Simulation summary

Within HSE06, the tetragonal Mg2Au2Ag (100) surface in P4/mbm, No. 127 (film 11.2 angstroms in thickness) is found to have a density of states N(E) averaged over approximately EF ± 0.2 eV of 0.328 states/eV per atom.
A neutral H interstitial in Y2ZrPd9 in P4/mmm (24-atom cell) was studied in mTASK, where its density of states N(E) averaged over approximately EF ± 0.4 eV equals 0.194 states/eV per atom.
triclinic CsInBr3 in P-1, No. 2 was studied in r2SCAN, where its calculated widest gap in the density of states around EF equals 3.140 eV and its calculated energy gap between occupied and unoccupied states equals 3.140 eV.
An ultrathin sheet of hexagonal platinum ditelluride in P6_3mc, No. 186 (2L) was studied in LDA, where its WF equals 4.48 eV. As measured, PtTe2 (1T, P-3m1) has a work function of 4.65 eV (single crystal, (001) face, ultraviolet photoelectron spectroscopy).
the hexagonal Ni5Si (10-10) surface in P-62m, No. 189 (film 3.7 angstroms in thickness) was studied in r²SCAN+rVV10, where its magnetic moment equals 0.43 μB/atom.
Within HSE12, the (11-20) surface of BaPtTe in P63/mmc (4.6 Å film) is found to have a calculated E_gap of 0.87 eV.
the tetragonal NbMn4P2 (001) surface in P4_2/mnm, No. 136 (film 3.6 angstroms in thickness) was studied in PET-OMat-S (machine-learned potential), where its surface formation energy equals 2.15 J m-2.
MgGeF4 in P1 was studied in rVV10, where its compression modulus equals 29 GPa.
Within HSE06, monoclinic Hg2Zn2S3Se in Cm, No. 8 is found to have a cell parameter a of 15.02 Å, a cell parameter along the b axis of 4.044 Å, a c-axis lattice parameter of 7.037 Å, a theoretical density of 6.210 g/cm³, an average nearest-neighbour interatomic distance of 2.420 Å and a β angle of the conventional unit cell of 117.7 deg.
A neutral interstitial O atom in tetragonal LaFe4Al8 in I4/mmm, No. 139 (26-atom supercell) was studied in HSE06, where its density of states N(E) averaged over approximately EF ± 0.4 eV equals 0.270 states/eV per atom, its spin polarization around the Fermi energy equals -19.81 %, its total magnetic moment per cell equals 19.55 μB and its maximum local spin moment equals 2.783 μB.
Within PBEsol+DMFT, the tetragonal TiW2 (001) surface in I4/mmm, No. 139 (film 4.7 angstroms in thickness) is found to have a long-time d-shell moment in the paramagnet (maximum over sites) of 0.022 μB, a largest instantaneous d-shell moment m_inst of 1.581 μB and a m*/m_band of 1.017.
the tetragonal Au2AgZn (110) surface in P4/mmm, No. 123 (film 8.3 angstroms in thickness) was studied in HSE06 (remark: doubtful: it includes the strain energy of another functional's geometry), where its surface formation energy equals 0.91 J m-2.
Within r2SCAN, tetragonal Sc5Co4Cu in P4/mmm, No. 123 is found to have a density of states N(E) averaged over approximately EF ± 0.2 eV of 0.439 states/eV per atom.
rhombohedral In2Ga3PSb4 in R3m, No. 160 was studied in r²SCAN+rVV10+SOC (remark: doubtful: it includes the strain energy of another functional's geometry), where its ΔEf equals -0.17 eV per atom.
A neutral vacancy on the Hf sublattice in cubic HfZrNi4 in F-43m, No. 216 (24-atom supercell) was studied in LDA, where its density of states N(E) averaged over approximately EF ± 0.4 eV equals 0.854 states/eV per atom.
the monoclinic NaAsS2 (001) surface in C2/c, No. 15 (film 13.7 angstroms in thickness) was studied in HSE03 (remark: doubtful: it includes the strain energy of another functional's geometry), where its surface formation energy equals 0.10 J m-2.
TiVSn2S8 in C2/m was studied in r2SCAN, where its cell parameter a equals 12.37 Å, its cell parameter along the b axis equals 7.363 Å and its c-axis lattice parameter equals 6.915 Å.
monoclinic MnCoFe6Pd2Ni2 in Pm, No. 6 was studied in LDA (remark: doubtful: it includes the strain energy of another functional's geometry), where its ΔEf equals 0.08 eV per atom.
A Sb-on-Te substitution in rhombohedral HfTeH2 in R3m, No. 160 (1 out of 16) was studied in r2SCAN, where its cell parameter a equals 3.574 Å, its c-axis lattice parameter equals 14.97 Å, its average distance from the dopant site to its 11 nearest neighbors equals 2.987 Å and its per-atom volume change ΔV/V0 equals -0.191 %.
Within PET-MAD-S 1.6 (machine-learned potential), a Ge-on-Al substitution (9-fold site) in orthorhombic PdAl3 in Pnma, No. 62 (1 out of 24) is found to have a substitution energy of 0.68 eV.
Within HSE06, the orthorhombic barium zinc oxysulfide (100) surface in Pca2_1, No. 29 (film 12.5 angstroms in thickness) is found to have a calculated E_gap of 3.16 eV. Experimentally, bulk BaZnOS (Cmcm) has a band gap of 3.9 eV (powder, diffuse reflectance).
Within r2SCAN, the (11-20) surface of Ge2SeTe in R3m (6.1 Å film) is found to have a surface formation energy of 0.35 J m-2.
Hf3Sn5B4N4 in Cm was studied in PBEsol, where its ΔEf equals -0.21 eV per atom.
the MoSi2-type OsAl2 (110) surface (film 8.9 angstroms in thickness) was studied in r2SCAN, where its average nearest-neighbour interatomic distance equals 2.563 Å, its slab thickness between the outermost nuclei equals 6.779 Å and its shortest interatomic distance equals 2.523 Å.